Simulation summary

Q: What does r2SCAN+rVV10 give for Ag3SI in R3?
A: The total magnetic moment per atom is 0.00 μB per atom.

Task: estimate the r2SCAN result for HgNbO3 in P2_1/c, #14.
Answer: heat of formation -2.10 eV atom⁻¹

Task: estimate the HSE06 result for Li3YF6 in Pmn2_1, #31.
Answer: calculated Eg (direct) 9.19 eV

Task: estimate the r2SCAN result for W2MoPt in P21/m.
Answer: TD-DFT reflectivity R at λ = 58.4 nm 37.5 %, TD-DFT reflectivity R at λ = 30.4 nm 1.76 %, 1/α at 58.4 nm (TDDFT) 4.8 nm and 1/α at 30.4 nm (TDDFT) 9.0 nm

Q: What does DD-r2SCANH with spin-orbit coupling give for CsKCu2O2 in Amm2?
A: The calculated band gap is 3.14 eV.

Task: estimate the r2SCAN result for Rb3SiF7 in P4/mbm, #127.
Answer: total magnetic moment per atom 0.00 μB per atom

Task: estimate the r2SCAN result for Ni2ZrAl in Fm-3m.
Answer: intrinsic resistivity at 300 K 57.9 micro-ohm cm

Q: What does r2SCAN give for Ti2MoB4 in Imm2, #44?
A: The calculated band gap is 0.00 eV.

Q: What does Boltzmann equation in PBEsol give for BeZrO3 in R-3c, #167 (temperature: 300)?
A: The average lattice thermal conductivity at 300 K from the Boltzmann transport equation (PBEsol) is 11.64 W/(m·K).

Task: estimate the r2SCAN result for NaSbBr3F in P-1, #2.
Answer: mass per unit volume 3.98 g/cm^3, energy above the lowest-energy combination of other phases 29 meV per atom and cohesive energy of the solid 2.85 eV atom⁻¹

Q: What does at 0 K, r2SCAN give for AgGaSiS4 in I-4?
A: The maximum clamped Pockels coefficient r^S is 3.37 pm/V, the clamped n³r along the optimal direction is 44.5 pm/V and the maximum clamped n³r/ε (ε along the applied field) is 5.36 pm/V.

Q: What does r2SCAN give for Zn2P2Se6 in C2/m, #12?
A: The hole effective mass in the heaviest direction is 3.31 m_0, the separation ΔE between the top valence band and the next lower band at the hole band edge is 0.64 eV, the minimum interband spacing to the next-higher band over near-edge electron states is 0.34 eV, the minimum splitting between the top two valence bands near the VBM is 0.36 eV and the r²SCAN mean in-plane hole mass is 0.44 m_0.

Task: estimate the HSE06 result for YSnSbO6 in Pna2_1, #33.
Answer: heat of formation -2.20 eV atom⁻¹

Q: What does Boltzmann equation in r2SCAN+rVV10 give for MgZr2I4Cl2 in P-3m1, #164 (temperature: 300)?
A: The κl,avg (300 K, phonon BTE, r2SCAN) is 7.14 W/(m·K).

Task: estimate the HSE06 result for KHCO2 in Cmcm, #63.
Answer: calculated Eg (direct) 6.12 eV

Task: estimate the r2SCAN result for KCuHfTeS2 in Cmcm, #63.
Answer: mass per unit volume 5.16 g/cm^3, energy above the lowest-energy combination of other phases 37 meV per atom and cohesive energy of the solid 4.47 eV atom⁻¹

Q: What does perturbation theory for the dielectric response (r2SCAN) give for CsGeF3 in R3m, #160?
A: The electronic dielectric constant used for the polaron calculation is 2.54.

Task: estimate the r2SCAN result for KNaZnO2 in C2/m, #12.
Answer: calculated band gap 2.33 eV

Task: estimate the r2SCAN+rVV10 result for Ti2NbIn in Fm-3m, #225.
Answer: maximum local magnetic moment 0.52 Bohr magnetons, saturation magnetisation μ_0M_s 0.00 T, magnitude of the spin polarisation P at the Fermi energy 0.0 % and energy of the lowest non-ferromagnetic order relative to the ferromagnetic state -4 meV per magnetic atom

Q: What does r2SCAN give for Zr2CP in P6_3/mmc, #194?
A: The heat of formation is -1.24 eV atom⁻¹.

Q: What does r2SCAN give for monoclinic FeGe?
A: The volume is 14.2 Å^3/atom.
Measurements on FeGe (P213) find a volume of 12.89 Å³/atom (diffraction).

Q: What does r2SCAN give for RbAc2CuSeS3 in Ama2, #40 (without spin polarization)?
A: The volume is 30.1 Å^3/atom.

Q: What does r2SCAN give for TaNS in R-3m?
A: The mass per unit volume is 7.80 g/cm^3, the energy above the lowest-energy combination of other phases is -62 meV per atom and the cohesive energy of the solid is 6.43 eV atom⁻¹.

Q: What does PBEsol, Reuss's bound at 300 K give for rock salt LaP in Fm-3m, #225?
A: The bulk modulus in the Reuss approximation at 300 K calculated with the PBEsol functional is 75.4 GPa.
In experiments on LaP (Fm-3m), the bulk modulus is 67 GPa.

Task: estimate the r2SCAN+rVV10 result for AlOCl in Pca2_1, #29.
Answer: maximum phonon frequency ω_max at the Gamma point (no NAC) 780 cm^-1, wavenumber of the most intense Raman band in the 120–400 cm⁻¹ region 227 cm^-1, scattering efficiency S of the strongest band at Raman shifts from 120 to 400 cm⁻¹ 46.2 10⁻⁹ per cm and steradian, combined scattering efficiency of all Raman peaks from 120 to 400 cm⁻¹ (longitudinal optical phonons omitted) 92.8 10⁻⁹ per cm and steradian and Raman area ratio A_peak/A_total (strongest peak within 120–400 cm⁻¹ over full spectrum) 23 %

Q: What does HSE06 give for smithsonite (ZnCO3) in R-3c?
A: The calculated Eg (direct) is 6.82 eV.

Task: estimate the r2SCAN result for Cu2ZnSnSe4 in Pmm2, #25 (temperature: 600, doping: 20).
Answer: conductivity effective mass at an electron concentration of 10²⁰ cm⁻³ and 600 K 0.36 m_0, Fermi surface complexity factor at 600 K for an electron concentration of 10²⁰ cm⁻³ 2.0, (S²σ)_max for electron doping along the highest-PF axis (CRTA, τ = 10 fs, T = 600 K) 33.9 μW/(cm K²), inertial (conductivity) effective mass at 600 K with 10²⁰ holes/cm³ 0.85 m_0, complexity factor (p-type, 10²⁰ carriers/cm³, 600 K) 2.8 and peak thermoelectric power factor (PF) for holes along the most favourable axis at 600 K with a constant relaxation time of 10 fs 35.2 μW/(cm K²)

Q: What does r2SCAN with spin-orbit coupling give for Cs2ZrI6 in Fm-3m, #225?
A: The spin splitting at the top of the valence band with the r2SCAN meta-GGA is 0.000 meV, the r2SCAN Rashba coefficient αR at the valence band maximum is 0.00 eV Å, the r2SCAN spin splitting at the conduction band minimum is 0.000 meV, the Rashba parameter at the conduction band minimum (r2SCAN) is 0.00 eV Å and the valley splitting Δv of the valence band edge at the r²SCAN level is 0.000 meV.

Q: What does r2SCAN give for Mo3Re in Pmm2, #25?
A: The volume is 15.6 Å^3/atom.

Q: What does r2SCAN give for Heusler Ni2ZrIn in Fm-3m?
A: The r2SCAN square-wire resistivity ρ (w = 8 nm, T = 300 K) is 52.9 micro-ohm cm.

Task: estimate the r2SCAN result for Sc5Pt2Sb in I4/mcm.
Answer: total magnetic moment per atom 0.00 μB per atom

Q: What does DD-r2SCANH with spin-orbit coupling give for CaCuScS3 in Cmcm, #63?
A: The calculated band gap is 2.04 eV.